DFT results

| Formula | Space group | System | measured | Functional | Remark | Result |
|---|---|---|---|---|---|---|
| LiAu₃O₂ | R3̄m | - | - | LDA | - | mh* (harmonic average over directions) 0.232 m₀; shear modulus (VRH average) 6.34 GPa; polycrystalline Young's modulus (Hill) 18.70 GPa; elastic constant C11 122.7 GPa; elastic constant C12 112.3 GPa |
| Au₂CuSn₃ | Cm | (010)-plane biaxial strain: -3% | - | PET-OMat-S (machine-learned potential) | - | mean atomic volume 21.9 Å³ per atom |
| Cu₂NBr | P4̄m2 | - | - | PBE | - | mean atomic volume 16.7 Å³ per atom |
| ordered Ta₀.₆Nb₀.₄C | C2/m | biaxially strained by +2.4% in the (001) plane, cell otherwise fixed | - | PBE | - | mean density of states in a window of roughly ±0.2 eV centred on EF 0.351 states/eV per atom; strain energy 29.23 meV atom⁻¹; mean in-plane stress (negative in compression) 16.46 GPa |
| AgSn₂ | Fm3̄m | - | - | PET-OMat-S (machine-learned potential) | - | mean atomic volume 26.1 Å³ per atom |
| SnBi₄Te₇ | P3̄m1 | (0001)-plane biaxial strain: -1.5% | - | LDA | - | calculated band gap 0.27 eV |
| wurtzite AlSb | - | uniaxial [0001] strain of -2.25% | unstrained AlSb (F-43m): volume = 28.86 Å³/atom (diffraction) | PET-OMat-S (machine-learned potential) | - | mean atomic volume 29.8 Å³ per atom |
| AlGaO₃ | R3c | (0001)-plane biaxial strain: +3.6% | - | r²SCAN | without LO-TO splitting | ω_max(Γ) 679 1/cm |